First-principles data

DFT-r2SCAN predicts that SnSi3C2Ge2 (Cm) has a lattice constant a of 11.64 Å, a unit-cell edge length b of 3.621 Å, a c of 6.332 Å, a calculated density of 4.693 g cm⁻³, an average nearest-neighbor distance of 2.058 Å and a conventional-cell β of 99.17 deg.

DFT (LDA) predicts that RuNiSi (F-43m) has an elastic stiffness c11 of 237.1 GPa, an elastic stiffness c12 of 219.3 GPa and an elastic stiffness c44 of -4.42 GPa.

HSEsol predicts that Y2ScInN4 (Cm) has a computed minimum direct energy gap of 2.238 eV.

CHGNet 0.3.0 (machine-learned potential) gives SiO2 (P6322) ((11-20) in-plane biaxial strain of +1.5%, no out-of-plane cell relaxation) an energy difference ΔE with respect to the unstrained lattice of 3.688 meV/atom and a mean in-plane normal stress in the tension-positive convention of 2.392 GPa.

RPBE gives rock-salt InN (Fm-3m) (+2.4% biaxial strain in the (001) plane, other dimensions held) (remark: without LO-TO splitting) a top zone-centre optical mode of 254 cm^-1. In experiments on InN (F-43m), the highest zone-centre phonon is 457 cm⁻¹ (film, Raman scattering).

RPBE predicts that InGaSc2N4 (P3m1) (P3m1 order with 30% unlike pairs) (remark: doubtful: it includes the strain energy of another functional's geometry) has a ΔE relative to the P3m1 ordered structure (20% unlike pairs) of 2.000 meV/atom.

GFN1-xTB (tight binding) gives zinc-blende BP (F-43m) (ε_biax = +3% in the (001) plane) an energy difference ΔE with respect to the unstrained lattice of 21.56 meV/atom and a mean in-plane normal stress in the tension-positive convention of 9.233 GPa.

PW91 predicts that TaCrN2 (P-3m1) has an average DOS within approximately ±0.2 eV of the Fermi level of 0.622 states/eV per atom, an average Fermi velocity of 2.854 10⁵ m/s, a spin polarization P close to the Fermi level of 8.52 % and a largest local magnetic moment (spin contribution) of 1.562 Bohr magnetons.

PBE+D3(BJ) predicts that MoWP2Br2 (P-6m2) has an average DOS within approximately ±0.2 eV of the Fermi level of 0.924 states/eV per atom.

DFT-PBE gives Sc4AlInN6 (C2) a formation energy per atom of -1.32 eV atom⁻¹.

DFT-PBE gives cubic BaZrO3 (at 4.5 GPa) a computed minimum direct energy gap of 3.432 eV. Experiment gives BaZrO3 (cubic perovskite, Pm-3m) at ambient pressure a smallest direct gap of 4.86 eV (UV-visible transmittance).

DFT-PBEsol predicts that a 2D slab of In6Se5S (uniaxial ε = +2% along the shortest lattice translation) (remark: doubtful) has an electron affinity χ of 4.50 eV.

rVV10 gives AlGa (P4/mmm) (at 4 GPa) (remark: doubtful) an average DOS within approximately ±0.2 eV of the Fermi level of 0.377 states/eV per atom.

DFT-PBEsol predicts that a 2D slab of CeOS has a lattice constant a of 3.842 Å, an average nearest-neighbor distance of 2.451 Å and a thickness d from the bottommost to the topmost atom of 10.92 Å.

DFT-PBE gives RuCo2NiSi8 (Pmmm) an average DOS within approximately ±0.4 eV of the Fermi level of 0.344 states/eV per atom.

DFT-r2SCAN gives YTiGe (P4/nmm) an average DOS within approximately ±0.2 eV of the Fermi level of 0.923 states/eV per atom.